Computed values

Formula  Space group  System  observed  Method  Result
Ir2BaBP  I4mm  -  -  r2SCAN  a-axis lattice constant 3.941 Å; length of lattice vector c 12.06 Å; density 9.993 g/cm³; average nearest-neighbor distance 2.414 Å
SrCa3S4  P4/mmm  +0.75% uniaxial strain along [110]  -  r2SCAN  a-axis lattice constant 4.114 Å; length of lattice vector c 11.55 Å; density 2.855 g/cm³; average nearest-neighbor distance 2.842 Å; shortest Ca nearest-neighbour distance 2.812 Å; longest Ca bond length in the first coordination shell 2.940 Å
epsilon-indium monoselenide  -  +1.2% (0001) biaxial strain  unstrained InSe (P-6m2): a = 4.005, c = 16.64 Å (X-ray diffraction); unstrained InSe (phase not stated): density = 5560 kg/m³  r2SCAN+D3(BJ)  a-axis lattice constant 4.072 Å; length of lattice vector c 16.71 Å; density 5.365 g/cm³; average nearest-neighbor distance 2.656 Å; shortest In nearest-neighbour distance 2.656 Å; longest In bond length in the first coordination shell 2.789 Å
Ga2At3  I41/amd  +0.75% (110) biaxial strain  -  r2SCAN  a-axis lattice constant 6.691 Å; length of lattice vector c 17.05 Å; density 6.697 g/cm³; average nearest-neighbor distance 3.368 Å; shortest At nearest-neighbour distance 3.345 Å; longest At bond length in the first coordination shell 3.484 Å